{"formula": "CdO", "sg": "Cmc21", "experimental value": "CdO (Fm-3m): volume = 12.95 Å³/atom (diffraction)", "xc": "GGA-PBEsol", "average volume per atom [Å³ per atom]": 16.3}
{"formula": "Ir3CoSb4Te4", "sg": "R3", "case": "(0001) biaxial strain, ε = -2.4%", "xc": "r²SCAN", "remark": "without LO-TO splitting", "top zone-centre optical mode [1/cm]": 248}
{"formula": "ZnCaP", "sg": "C2/m", "case": "uniaxially strained by +2% along [010]", "xc": "GW (G0W0 from r2SCAN)", "calculated lowest direct bandgap [eV]": 1.428}
{"formula": "ZnBe3S3Te", "sg": "R3m", "xc": "r2SCAN+rVV10", "ΔEf [eV per atom]": -0.94}